Computed values

Formula; Space group; Case; Method; Remark; Result; experimental value
CrRh₂Pb; I4/mmm; +2% biaxial (001) strain at constant perpendicular cell length; PBEsol+SOC; -; net magnetic moment μ 0.00 Bohr magnetons per atom; -
Y₂AsP; P4/mmm; -; MS-B86bl; -; atomic volume 24.0 Å3/atom; -
LuNi₅; P6/mmm; -; PBEsol; -; atomic volume 12.8 Å3/atom; volume = 13.39 Å³/atom (diffraction)
ZnHg₂S₃; Cc; -; Stillinger-Weber (force field); -; softest optical mode frequency at q = 0 (negative if unstable) 58.12 cm-1; -
AgNCO; P2₁/m; at p = 4.5 GPa; PBEsol+D3(BJ); -; atomic volume 11.8 Å3/atom; AgNCO (P21/m) at ambient pressure: volume = 14.89 Å³/atom (diffraction)
InBiS₂; R-3m; ε_biax = +1.6% in the (0001) plane; PBEsol; -; atomic volume 25.8 Å3/atom; -
Nb2NiAl3; R-3m; -; r2SCAN; -; "density ρ 6.079 g cm⁻³; average nearest-neighbour interatomic distance 2.591 Å; a 5.112 Å; c-axis lattice parameter 11.78 Å; mean distance between the niobium site and the 16 closest atoms 2.972 Å"; -
Rb₂AgLaCl₆; Fm-3m; +1.5% biaxial (110) strain at constant perpendicular cell length; r2SCAN; -; "average nearest-neighbour interatomic distance 2.928 Å; shortest bond length from Ag to its first coordination sphere 2.721 Å; maximum first-shell bond length around silver 2.758 Å"; -
W5Se8Te2; P3m1; on the lattice of Pt5Se8Te2; rMS-RPBEl; -; mean density of states in a window of roughly ±0.4 eV centred on EF 0.794 states/eV per atom; -
cubic perovskite CaNbO3; Pm-3m; -; PET-OMat-S (machine-learned potential); -; softest optical mode frequency at q = 0 (negative if unstable) -99.55 cm-1; -
Hf₃Rh; Pm-3n; -; PBEsol; without LO-TO splitting; maximum zone-center phonon frequency (no LO-TO splitting) 212 cm-1; -
VCdBr₄; C2/m; 120° spiral spin structure; rVV10; -; "highest spin moment of any atom 2.468 Bohr magnetons; ΔE vs. the state converged from a ferromagnetic initial guess -7.028 meV per V atom"; -
TaNbPd; P4/nmm; ε_biax = -3% in the (001) plane; LDA; -; calculated Eg 0.00 eV; -
Sr₂BiSbO₆; R-3; at p = 8 GPa; PBEsol; -; hole effective mass (harmonic mean over directions) 1.130 m_0; -
Sn₃V₃C₄Ge₂; Pmm2; -; r2SCAN; -; ΔEf 0.43 eV/atom; -
C₄H₁₅B₁₁Br₆Ge; P-1; -; HSE06+D3; -; atomic volume 13.7 Å3/atom; -